Calculated properties

CuAl2-type NiZr2; MACE-MPA-0 (machine-learned potential); average volume per atom: 18.7 Å3/atom [observed: volume = 18.47 Å³/atom (diffraction)]
ZnCo2Y (space group R3m, #160); WC; net magnetization: 0.53 μ_B/atom
MoLuN3 (space group Cmcm, #63), fixed BiMoN3 cell; DFT-PBEsol; computed band-gap energy: 0.46 eV
AuHf2C (space group R3m, #160); optPBE-vdW; formation energy: -0.75 eV/atom
MgBeGe2P4 (space group I-4); rSCAN; average volume per atom: 19.6 Å3/atom
AgCuGa (space group P-6m2); r2SCAN-L; average volume per atom: 15.2 Å3/atom
cesium bromodichloride (space group R-3m, #166); DFT (r2SCAN); average volume per atom: 33.5 Å3/atom
Bi2Ca2Ba (space group P-3m1, #164); PET-MAD-S 1.6+D3(BJ) (machine-learned potential) (remark: without LO-TO splitting); maximum zone-center phonon frequency (no LO-TO splitting): 176 1/cm
Sn3Ge2C (space group I-4m2), -2% uniaxial strain along [001]; DFT (r2SCAN); average volume per atom: 23.9 Å3/atom
CoNi3S4 (space group P-43m); DFT (r2SCAN); lowest optical phonon frequency at Γ (imaginary shown as negative): 116.0 1/cm
A15 SnV3, -1.5% uniaxial deformation along [110]; PET-MAD-S 1.6 (machine-learned potential); lowest optical phonon frequency at Γ (imaginary shown as negative): 76.91 1/cm
Au2CdSiTe4 (space group I-42m); MS1; formation energy: -0.14 eV/atom